- cubic antiperovskite K₃AuO, biaxially strained by -1.5% in the (001) plane: GGA-PBEsol longitudinal speed of sound in a polycrystal 3.217 km/s, transverse speed of sound in a polycrystal 1.824 km/s, elastic Debye temperature 200.4 K
- Zr₃NbC₄ (Pm3̄m, cubic): PET-OMAD-S (machine-learned potential) shear modulus (Hill average) 152.3 GPa, Young's modulus (Hill average) 373.6 GPa, highest zone-centre vibration of the computed cell 560.7 cm⁻¹, energy of mixing from ZrC and NbC in the Fm-3m structure -27.39 meV/atom, Poisson's ratio (Hill average) 0.226, longitudinal speed of sound in a polycrystal 7.819 km/s
- delta-HfN, uniaxial strain ε = +2% along [001]: GGA-PBEsol density 13.82 g/cm³, mean distance to the nearest neighbour 2.244 Å, shortest distance from N to its first shell of neighbours 2.244 Å, longest distance from N to its first shell of neighbours 2.296 Å, mean transverse strain -0.289 % [experiment: unstrained HfN (Fm-3m): density = 14 g/cm³ (theoretical density)]
- theta-TaN (P-6m2): PET-MAD-S 1.6 (machine-learned potential) volume 10.7 Å³/atom [experiment: volume = 10.78 Å³/atom (diffraction)]
- TlCl (Fm3̄m, cubic), constrained to the CsCl lattice: GGA-PBEsol bulk modulus 4 GPa [experiment: unstrained TlCl (cubic, Pm-3m): bulk modulus = 23.56 GPa]
- beta-HgS (F4̄3m, cubic): GGA-PBEsol density 7.582 g/cm³, mean distance to the nearest neighbour 2.548 Å, lattice constant a 5.885 Å, mean distance from the Hg site to its 4 nearest neighbours 2.548 Å [experiment: density = 7.73 g/cm³ (β (black), powder), a = 5.85 Å (zincblende, 300 K)]
- Ru₂Cu (P3̄m1, trigonal): GGA-PBEsol (remark: without LO-TO splitting) highest zone-center phonon 266 cm-1
- Al₄Sb₃P (P4̄3m, cubic): GGA-PBEsol shear modulus (Hill average) 31.92 GPa, Young's modulus (Hill average) 81.39 GPa, highest zone-centre vibration of the computed cell 362.6 cm⁻¹, energy of mixing from AlSb and AlP in the F-43m structure 47.34 meV/atom, Poisson's ratio (Hill average) 0.275, Vickers hardness (empirical estimate) 4.820 GPa